DFT results

With r²SCAN+D3(BJ)-ATM, we obtain for GaNbO4 (gallium orthoniobate) (space group #12) (biaxial ε∥ = +0.75%, (001) plane) a calculated bandgap energy of 4.03 eV. As measured, AlN (P63mc) has a band gap of 6.3 eV (direct). Calculations on AlN (aluminium nitride) (space group #136) with DD-RSH-CAM yield a calculated bandgap energy of 6.03 eV. Calculations on BSe (boron monoselenide) (space group #166) (P = 1 GPa) with N12 yield a calculated bandgap energy of 1.66 eV. When unstrained GaSb (zincblende, F-43m) is measured, the band gap is 0.75 eV (300 K). With revTPSS, we obtain for GaSb (gallium(III) antimonide) (applied [110]–[001] shear of +4.5%) a calculated bandgap energy of 0.00 eV. Calculations on Ga2AlP2Sb (space group #119) with GW (G0W0@r²SCAN) yield a calculated bandgap energy of 1.43 eV. With HSE06, we obtain for D019 MoIr3 (biaxial ε∥ = -0.75%, (0001) plane) a calculated bandgap energy of 0.00 eV. Calculations on YLaAl4 (space group F-43m) (on the lattice of YScAl4) with HSE06 yield a calculated bandgap energy of 0.00 eV. With HSE06, we obtain for AgHg2AlTe4 (space group I-42m) (at 3 GPa) a calculated bandgap energy of 1.12 eV. Experiment gives ZnTe (P63mc) a band gap of 2.3 eV (nanostructure, micro-photoluminescence of single nanowires at room temperature). With HSE06, we obtain for wurtzite zinc telluride (applied [1-100]–[11-20] shear of +1.12%) a calculated bandgap energy of 2.16 eV. With HSE06, we obtain for Mg2HfTiO6 (space group #146) (under uniaxial strain of +0.75% in the [0001] direction) a calculated bandgap energy of 5.36 eV. Calculations on Na2Ge2O5 (space group C2/m) (on the lattice of Na2Ti2O5) with PBE0 yield a calculated bandgap energy of 3.22 eV. When LiZnP (F-43m) is measured, the band gap is 2.04 eV (optical measurement at room temperature). With r²SCAN, we obtain for LiZnP (lithium zinc phosphide) (space group #36) a calculated bandgap energy of 1.66 eV. Calculations on SnCoGe (space group #216) with HISS yield a calculated bandgap energy of 0.00 eV. With r²SCAN, we obtain for YMnRuP2 (space group #119) a calculated bandgap energy of 0.00 eV. When SnO2 (P42/mnm) is measured, the band gap is 3.7 eV (n-type). Calculations on SnO2 (space group P21/c) with HSE06 yield a calculated bandgap energy of 2.65 eV. Calculations on TaAuZn2 (space group #225) with HSE06 yield a calculated bandgap energy of 0.00 eV.